DFT results

ordered Ta<sub>0.5</sub>Nb<sub>0.5</sub>W (space group Fm-3m, No. 225), (211)-oriented surface by DFT-r2SCAN => surface energy γ 3.34 J m-2
CsGaPt<sub>2</sub>Se<sub>6</sub> (space group P2/m, No. 10) by r2SCAN+rVV10 => atomic volume 29.1 Å³ per atom
AlBaLa<sub>5</sub>O<sub>2</sub>Te (space group P4/mmm, No. 123) by r2SCAN+rVV10 => atomic volume 26.1 Å³ per atom
AsB<sub>6</sub>P<sub>5</sub> (space group C2, No. 5), (100)-oriented surface by DFT-r2SCAN => surface energy γ 1.95 J m-2
Ba4Ag3Si20 (space group P-43n) by DFT-r2SCAN => modulus of rigidity (G) 46 GPa, Young's modulus E 114 GPa
AlCo<sub>2</sub>Ta (space group Fm-3m, No. 225) by DFT-r2SCAN => total magnetic moment per atom 0.50 Bohr magnetons per atom; vs lab value: saturation moment per atom = 0.375 μB (L2_1)
ReAuN2 (space group P-6m2, No. 187), (0001)-oriented surface by DFT-r2SCAN => surface energy γ 1.61 J m-2
Ge<sub>4</sub>SiSn<sub>12</sub> (space group Fd-3m, No. 227) by DFT-r2SCAN => atomic volume 35.7 Å³ per atom
FeOs (space group Pm-3m, No. 221) by DFT-r2SCAN => atomic volume 12.9 Å³ per atom
Li<sub>6</sub>MgTe<sub>4</sub> (space group Cmcm, No. 63) by r2SCAN+rVV10 => energy separation to the next conduction band at the CBM 0.49 eV, minimum energy spacing between the highest and second-highest valence bands near the band edge 0.00 eV, minimum eigenvalue of the hole effective-mass tensor 0.69 mₑ, hole effective mass in the heaviest direction 1.33 mₑ, energy separation between the VBM and the opposite-spin valence band edge 0.00 eV, vertical energy spacing from the valence band edge to the next band below 0.00 eV
HfMo2O8 (space group Pmn21) by DFT-r2SCAN => total magnetic moment per atom 0.00 Bohr magnetons per atom
Bi<sub>2</sub>C<sub>6</sub>In<sub>3</sub>TaZr<sub>6</sub> (space group P-3m1, No. 164) by r2SCAN+rVV10 => total magnetic moment per atom 0.00 Bohr magnetons per atom
CuPtO2 (space group Pmmm) by DFT-r2SCAN => max. atomic moment 0.41 μ_B, saturation magnetization 0.00 T, Fermi-level spin polarization magnitude 0.00 %, E(lowest non-FM order) − E(FM) -14 meV per magnetic atom
copper germanium sulfide (space group Imm2, No. 44) by DFT-HSE06 => calculated minimum vertical gap between the valence and conduction bands 0.75 eV, calculated SOC-corrected band gap 0.75 eV, calculated density 4.39 g/cc, energy above the convex hull of competing phases 6 meV atom⁻¹; vs lab value: Cu2GeS3 (Cc): band gap = 1.65 eV (powder, 295 K, quantum-efficiency edge), band gap = 1.59 eV (exciton photoluminescence); Cu2GeS3 (ZnS type): density = 4.36 g/cm³ (directly measured, not X-ray)
GaMnNb<sub>4</sub>Si<sub>2</sub> (space group I4/mcm, No. 140) by DFT-r2SCAN => total magnetic moment per atom 0.00 Bohr magnetons per atom
Si<sub>8</sub>TaW<sub>3</sub> (space group P4/mmm, No. 123) by DFT-r2SCAN => atomic volume 13.7 Å³ per atom